Simulation summary

Ta2MoPd (P4/mmm) | MS2 | electronic density of states near the Fermi level (within about 0.2 eV) 0.825 states/eV per atom | mean Fermi velocity ⟨vF⟩ 4.210 10⁵ m/s
In2 N3 Sc1 (P3m1, trigonal) | r²SCAN | average electron effective mass 0.16 m0
Ba1 Cd2 O2 S2 Sr1 (P3m1, trigonal) | r2SCAN+D3(BJ) | min. optical phonon freq. at Γ (imag. as negative) 51.22 cm⁻¹ | ⟨ε∞⟩ 4.527 | long-wavelength refractive index n∞ averaged over polarisation directions 2.128 | birefringence Δn (ne − no) -0.143
In1 N5 Sc3 Y1 (Imm2, orthorhombic) | PBE0 | computed Eg (direct) 2.462 eV | G_Hill 137.7 GPa | isotropic Young's modulus in the Voigt–Reuss–Hill (VRH) scheme 335.9 GPa | Poisson's ratio from the Hill-averaged bulk and shear moduli 0.220 | polycrystalline longitudinal sound velocity 8.303 km s⁻¹ | S-wave velocity of the polycrystalline material 4.976 km s⁻¹
As2 Cr3 O2 Sr2 (I-4m2, tetragonal), at 4 GPa | PBEsol+DMFT | largest local d moment surviving at long times in the paramagnet 3.535 Bohr magnetons | largest instantaneous d-shell magnetic moment 3.772 Bohr magnetons
Mg5S4Te (I-4m2), +0.75% biaxial strain in the (001) plane | PBEsol (remark: without LO-TO splitting) | highest optical phonon frequency at Γ 374 cm⁻¹
Al1 In6 P7 (R3m, rhombohedral) | PBEsol | elastic stiffness constant C13 39.37 GPa | elastic stiffness constant C33 130.3 GPa | elastic stiffness constant C44 29.49 GPa | Poisson's ratio from the Hill-averaged bulk and shear moduli 0.291 | empirical Vickers hardness estimate 5.082 GPa | polycrystalline longitudinal sound velocity 5.042 km s⁻¹
MnSb2 (manganese diantimonide) (I4/mcm, tetragonal) | MS-B86bl | electronic density of states near the Fermi level (within about 0.2 eV) 0.433 states/eV per atom | highest spin magnetic moment among all atomic sites 3.373 Bohr magnetons [experiment: MnSb2 (Pnnm): ordered moment 2.7 μB (for Mn, 4 K, powder neutron diffraction)]
TaNb3As4O4 (Cm) | MACE-MPA-0 (machine-learned potential) (remark: without LO-TO splitting) | highest optical phonon frequency at Γ 634 cm⁻¹
As2 Ca1 O8 Pt1 (C2/m, monoclinic), +2% biaxial strain parallel to (001) | r²SCAN | lattice parameter a 8.166 Å | b 5.569 Å | c 6.985 Å | density ρ 5.365 g/cc | nearest-neighbor distance averaged over all atoms 1.770 Å | longest O–X distance (X = first-shell neighbor) 1.740 Å
Mg1 O3 Zn2 (I4/mmm, tetragonal), +2.25% (001) biaxial strain, out-of-plane dimension fixed | DD-RSH-CAM | computed Eg (direct) 5.099 eV [experiment: Mg1 O3 Zn2 (alloy, P63mc): band gap 3.99 eV (film, optical transmission)]
Ru5GeSi4 (P4/mmm) | r²SCAN | formation energy from the elements -0.56 eV per atom
Sb4S2TeSe3 (Pm) | LDA | computed band gap Eg 0.17 eV
Cu1 In1 S1 Se1 (I2_12_12_1, orthorhombic) | r²SCAN | lattice parameter a 5.653 Å | b 5.662 Å | c 11.41 Å | density ρ 5.263 g/cc | nearest-neighbor distance averaged over all atoms 2.386 Å | shortest In–X distance (X in the first shell) 2.517 Å
SnGe (P3m1), at 4.5 GPa | r²SCAN | average volume per atom 27.0 Å^3/atom
CuAlSTe (Cc), +3% biaxial strain in the (001) plane, other dimensions held | HSE06 | computed band gap Eg 2.20 eV